monoclinic KSeO2F (potassium fluoroselenite) [P21/m, monoclinic], uniaxially strained by +0.8% along [100] | PBEsol | lowest optical phonon at the zone centre (negative if imaginary): 45.88 cm⁻¹
CuInSiSe4 [I-4] | PBEsol | volume: 24 Å³ per atom
rhombohedral NbTi2C2 [R-3m, rhombohedral] | HSE06 | formation energy: -0.8 eV per atom
triclinic CuNbVO6 [P1, triclinic] | PBEsol+SOC | largest spin moment on one atom: 0.554 μB | largest orbital moment on one atom, in size: 0.039 μB
rhombohedral Be2Zn3Se3Te2 [R3m, rhombohedral] | DD-PBE0+SOC | computed band gap: 1.4 eV
Cs2AgNbSe4 [Fddd] | PBEsol | lattice constant a: 6.017 Å | lattice constant b: 14.45 Å | lattice constant c: 25.02 Å | density: 4.777 g/cm³ | mean distance to the nearest neighbour: 2.738 Å | mean distance from Nb to its 4 nearest neighbours: 2.417 Å; vs experiment: a = 6.11, b = 14.473, c = 25.25 Å (diffraction, on the paper's own axes)
rhombohedral In2Ga3SbAs4 [R3m, rhombohedral] | PBEsol | computed band gap: 0.0 eV
AgCd2AlS4 [I-42m] | HSE06 | volume: 23 Å³ per atom
hexagonal RbCsSc2Se4 [P-6m2, hexagonal] | DD-PBE0 | computed band gap: 2.5 eV
rhombohedral Ag3VS3Se [R3m, rhombohedral] | r2SCAN+SOC | formation energy: -0.5 eV per atom
Ti5Pt3 [P-4m2] | PET-MAD-S 1.6 (machine-learned potential) (remark: without LO-TO splitting) | highest zone-center phonon: 316 cm⁻¹
Hf2ZrPb3 [Cmmm] | PBEsol | density of states within about 0.2 eV of the Fermi level: 0.430 states/eV per atom | shear modulus (Hill average): 33.41 GPa | Young's modulus (Hill average): 89.87 GPa | Poisson's ratio (Hill average): 0.345 | longitudinal speed of sound in a polycrystal: 3.311 km/s | transverse speed of sound in a polycrystal: 1.611 km/s
cubic Rb2CaZnF6 [Fm-3m, cubic], in the unit cell of Rb2CaCdF6 | PBEsol | lowest optical phonon at the zone centre (negative if imaginary): 56.71 cm⁻¹ | mean electronic relative permittivity: 2.270 | long-wavelength refractive index (mean over directions): 1.507 | birefringence (extraordinary less ordinary index): 0.000
rhombohedral Pb4CdSe2Te3 [R3m, rhombohedral] | HSE06 | lowest optical phonon at the zone centre (negative if imaginary): 26.05 cm⁻¹
trigonal Bi4P2S3 [P-3m1, trigonal] | TM | computed band gap: 0.8 eV
trigonal In2B4As3Sb3 [P3m1, trigonal] | PET-MAD-S 1.6 (machine-learned potential) | formation energy: 0.2 eV per atom
tetragonal AgNaCdSiS4 [I-4, tetragonal] | MACE-MPA-0 (machine-learned potential) (remark: without LO-TO splitting) | highest zone-center phonon: 467 cm⁻¹
cubic Ba3SnN [Pm-3m, cubic] | vdW-DF2 | formation energy: -0.6 eV per atom
rhombohedral Ca4N2ClI [R-3m, rhombohedral] | SevenNet-l3i5 (machine-learned potential) | lowest optical phonon at the zone centre (negative if imaginary): 53.73 cm⁻¹
CoAg2SnTe4 [I-42m] | r2SCAN (remark: not the ground state) | volume: 31 Å³ per atom
rhombohedral Cd3HgS2Se2 [R3m, rhombohedral] | r2SCAN+D3(BJ)-ATM | computed smallest direct gap: 0.523 eV
rhombohedral Mg4ZnTe5 [R3m, rhombohedral] | PET-MAD-S 1.6 (machine-learned potential) | elastic constant C44: 11.65 GPa | Poisson's ratio (Hill average): 0.328 | longitudinal speed of sound in a polycrystal: 3.694 km/s | transverse speed of sound in a polycrystal: 1.867 km/s | elastic Debye temperature: 195.1 K
tetragonal Ga4GeAs2Se [I-42m, tetragonal], in the unit cell of Ga4GeSb2Se | SevenNet-0 (machine-learned potential) | lowest optical phonon at the zone centre (negative if imaginary): 78.96 cm⁻¹
orthorhombic Fe2Zn2OS3 [C222, orthorhombic] | HSE06 (remark: doubtful) | computed band gap: 2.2 eV
rhombohedral As2S2Se [R3m, rhombohedral] | rev-vdW-DF2 | shear modulus (Hill average): 26.91 GPa | Young's modulus (Hill average): 66.18 GPa | elastic constant C11: 120.6 GPa | elastic constant C12: 30.96 GPa | elastic constant C13: 19.89 GPa
CdHg4Se5 [I-4] | MACE-MPA-0 (machine-learned potential) | bulk modulus: 39 GPa
orthorhombic HfTi2C [Cmmm, orthorhombic] | PET-OMAD-S (machine-learned potential) (remark: without LO-TO splitting) | highest zone-center phonon: 658 cm⁻¹
monoclinic Sr4Mg2Sb3As [Cm, monoclinic] | r2SCAN | volume: 33 Å³ per atom
La4Se3O4 [Amm2], -2.4% biaxial strain in the (010) plane | r2SCAN | computed band gap: 1.5 eV; vs experiment: unstrained La4Se3O4 (Amm2): band gap = 1.9 eV (powder, diffuse reflectance)
orthorhombic Pb2SnSSe2 [Fmm2, orthorhombic] | r2SCAN | lattice constant a: 6.071 Å | lattice constant b: 6.072 Å | lattice constant c: 18.14 Å | density: 7.182 g/cm³ | mean distance to the nearest neighbour: 2.970 Å | mean distance from Pb to its 6 nearest neighbours: 3.044 Å
orthorhombic ZrMoSi [Pnma, orthorhombic] | PBEsol | bulk modulus: 191 GPa
Ga4P2BiSb [P-4m2] | PBEsol | formation energy: -0.1 eV per atom